Computed values

When CoB4 (Pnnm) is calculated with PBEsol, the calculated band gap is 0.0 eV.
When Cs2LiGaH5F (Cm) is calculated with LDA, the calculated band gap is 1.8 eV.
When InI (Cmcm) is calculated with HSE06@PBE, the calculated band gap is 1.7 eV.
When a (11-20)-oriented Li3Sb surface (P63/mmc) (4.6 Å film) is calculated with HSE06@PBE, the calculated band gap is 1.4 eV. Measurements on bulk Li3Sb (α, Na3As type, P63/mmc) find a band gap of 1.0 eV (thermal gap, approximate).
When W2Mo2Se6TeS (P3m1) is calculated with rVV10, the calculated band gap is 0.3 eV.
We ran PBEsol on a (001)-oriented B-Ta2O5 surface (5.4 Å film) and found that its calculated band gap is 2.6 eV. In experiments on bulk Ta2O5 (phase not stated), the band gap is 3.85 eV (crystalline).
We ran HSE06@PBE on KInTe2 (I4/mcm) and found that its calculated band gap is 1.7 eV.
We ran HSE06@PBE on a (010)-oriented SiGe surface (Ama2) (11.1 Å film, hydrogen-capped) and found that its calculated band gap is 1.7 eV. When Si0.5Ge0.5 (alloy, amorphous) is measured, the optical gap is 1.43 eV (film, hydrogenated a-Si,Ge:H, about 50 at.% Ge, magnetron sputtered, Tauc plot).
We ran HSE03 on the (11-20) surface of Pb2SSe (R-3m) (8.6 Å film) and found that its calculated band gap is 1.7 eV. When bulk PbS0.5Se0.5 (alloy, Fm-3m) is measured, the band gap is 0.33 eV (300 K).
When In2Ga3AlAs6 (Cm) is calculated with PBEsol, the calculated band gap is 0.2 eV.
We ran SCAN on ZrTiO4 (P2/c) and found that its calculated band gap is 3.3 eV. Experiment gives ZrTiO4 (alloy, Pbcn) a band gap of 3.65 eV (diffuse reflectance at room temperature).
We ran HSE06 on a two-dimensional structure of Janus SnSSe (4 layers) and found that its calculated band gap is 1.1 eV. Measurements on SnSSe (alloy, P-3m1) find a band gap of 1.59 eV (nanostructure, diffuse reflectance).
When CeTe (Fm-3m) is calculated with r2SCAN, the calculated band gap is 0.0 eV.
We ran HSE03 on In2GaAs3 (I-4m2) and found that its calculated band gap is 0.4 eV.
We ran LDA on a (001)-oriented NiBi2 surface (C2/m) (21.8 Å film) and found that its calculated band gap is 0.0 eV.
We ran HSE06 on a two-dimensional structure of CdCl2-type CdBr2 (R-3m) (1 layer) and found that its calculated band gap is 4.5 eV. Experiment gives bulk CdBr2 (R-3m) a band gap of 4.47 eV.
We ran optB88-vdW on RhPb2 (I4/mcm) and found that its calculated band gap is 0.0 eV. In experiments on it, the band gap is 0 eV (C16, a metal, no gap).
When a sheet of In2Ga2Se3Te (Pm) (1 layer) is calculated with r2SCAN+rVV10, the calculated band gap is 1.5 eV.
We ran LDA on a two-dimensional structure of GeSb2SeTe3 (R3m) (1 layer) and found that its calculated band gap is 0.3 eV.
When Cd2AlGa3S8 (C2) is calculated with mBJ, the calculated band gap is 3.6 eV.
When a two-dimensional structure of Janus PtSSe (P3m1) (2 layers) is calculated with PBE, the calculated band gap is 0.4 eV.
We ran PBE+D3(BJ) on NbMoS4 (Pmma) and found that its calculated band gap is 0.0 eV.
When a (110)-oriented zinc blende CdS surface (F-43m) (14.6 Å film) is calculated with PBE, the calculated band gap is 1.4 eV. When bulk CdS (sphalerite, F-43m) is measured, the band gap is 2.42 eV (298 K).
We ran optB88-vdW on the (010) surface of Zr2NbCN2 (Imm2) (6.8 Å film) and found that its calculated band gap is 0.0 eV.